According to r2SCAN, Sc3ZrSb2 (scandium zirconium antimonide) (P-4m2) has an enthalpy of formation of -0.9 eV atom⁻¹.

At the vdW-DF3-opt1 level, Zr2Se (zirconium selenide) (P63/mmc) shows an enthalpy of formation of -0.9 eV atom⁻¹.

At the vdW-DF2 level, ZrW2S6 (zirconium tungsten sulfide) (C2/m) shows an enthalpy of formation of -1.0 eV atom⁻¹.

At the RPA@r2SCAN level, trigonal BaSi2 (P-3m1) (remark: doubtful: it includes the strain energy of another functional's geometry) shows an enthalpy of formation of -0.4 eV atom⁻¹. When BaSi2 (Pnma) is measured, the formation enthalpy is -140 kJ/mol (powder, Knudsen effusion vapour pressures).

At the HSE06 level, ordered In0.2Al0.8Sb0.6As0.4 (R3m) shows an enthalpy of formation of -0.3 eV atom⁻¹.

According to PET-OMat-S (machine-learned potential), ordered In0.6Al0.4As0.6Sb0.4 (R3m) has an enthalpy of formation of -0.2 eV atom⁻¹.

At the r2SCAN+D3(BJ) level, MgBeZn2S4 (magnesium beryllium zinc sulfide) (P3m1) shows an enthalpy of formation of -1.2 eV atom⁻¹.

According to MACE-MPA-0 (machine-learned potential), V5Ge (vanadium germanide) (Cmmm) has an enthalpy of formation of -0.2 eV atom⁻¹.

According to PBEsol, Li2AgBiI6 (R3) has an enthalpy of formation of -0.9 eV atom⁻¹.

At the r2SCAN+D3(BJ) level, MgAsSe3 (R-3) shows an enthalpy of formation of -0.6 eV atom⁻¹.

According to SevenNet-l3i5 (machine-learned potential), Ta2WTi (Fm-3m) has an enthalpy of formation of -0.1 eV atom⁻¹.

At the r2SCAN level, Ga7PSb6 (I-4m2) shows an enthalpy of formation of -0.2 eV atom⁻¹.